Calculated properties

compound	space group	system	method	remark	result	experiment
A15 V3Au	Pm-3n	+0.8% biaxial strain in the (110) plane	PET-MAD-S 1.6 (machine-learned potential)	without LO-TO splitting	maximum zone-center phonon frequency (no LO-TO splitting) 245 1/cm	-
trigonal BaRuFeO6	P312	-	PBEsol	doubtful	lowest zone-center optical phonon frequency (negative if imaginary) 92.56 1/cm	-
tetragonal NaCaP	P4/nmm	-	LDA	-	formation enthalpy -0.73 eV per atom	-
rhombohedral RbFeF6	R-3m	lattice parameters set to RbRuF6 values	PBEsol	-	net magnetization 0.38 μB/atom	-
tetragonal B2CTe	I-42d	-	r2SCAN	-	direction-averaged hole mass m_h (harmonic mean) 0.371 m₀	-
cubic Y2AuPd	Fm-3m	lattice parameters set to Y2RhPd values	r2SCAN	-	resistivity ρ at 300 K 18.3 μΩ cm	-
monoclinic LaHSe2	P21/m	-	r2SCAN	-	average volume per atom 25.2 Å^3/atom	-
cubic titanium disulphide	Fd-3m	under biaxial strain of -0.75% in the (110) plane	HSE06	-	average volume per atom 19.3 Å^3/atom	unstrained TiS2 (C2/m): volume = 39.12 Å³/atom (diffraction)
orthorhombic CdHgZn2Te4	Amm2	-	r2SCAN	-	formation enthalpy -0.46 eV per atom	-
monoclinic SiN3Cl	P21/m	-	WC	-	calculated minimum vertical band gap 2.179 eV	-
BaCaCu2Ag2	P-3m1	-	PET-OMAD-S (machine-learned potential)	-	average volume per atom 23.1 Å^3/atom	-
SnSi9	I-4	-	r2SCAN	-	formation enthalpy 0.04 eV per atom	-
tetragonal In6AlP7	I-4m2	-	AM05	-	calculated minimum vertical band gap 0.981 eV	-
triclinic PbCuAgGeS3Se	P1	-	PBEsol	-	direction-averaged hole mass m_h (harmonic mean) 1.024 m₀; G_H 16.02 GPa; Young's modulus (Voigt–Reuss–Hill average) 41.66 GPa; Poisson's ratio ν_H in the Hill approximation 0.300; isotropic aggregate V_P 3.081 km s⁻¹	-
zinc monoxide	-	under biaxial strain of -2.25% in the (10-10) plane	r2SCAN	-	average volume per atom 11.6 Å^3/atom	unstrained ZnO (P63mc): volume = 11.80 Å³/atom (diffraction)
orthorhombic ordered Mg0.75Zn0.25O	Cmmm	-	PET-MAD-S 1.6 (machine-learned potential)	-	average κ_L at 300 K 17.48 W/m·K; lattice thermal conductivity (κ_xx + κ_yy + κ_zz)/3 at 300 K with one isotope per element 18.21 W/m·K	-